First-principles data

V6SnPb (Pm-3, #200) / hybrid DFT (HSE06) / atomic volume 15.0 A^3/atom
Ag5PdAl9 (R3, #146), +3.6% isotropic strain within the (10-10) plane / DFT-PBEsol / atomic volume 17.7 A^3/atom
CO2 (P42/mnm, #136), at 2 gigapascals / SevenNet-l3i5+D3(BJ) (machine-learned potential) / atomic volume 12.5 A^3/atom [observed: CO2 (Pa-3) at ambient pressure: volume 14.82 Å³/atom (150 K, diffraction)]
Ba2SrIrO6 (Fm-3m, #225) / SevenNet-l3i5 (machine-learned potential) / atomic volume 16.3 A^3/atom [observed: Ba2SrIrO6 (R-3m): volume 15.63 Å³/atom (298 K, diffraction)]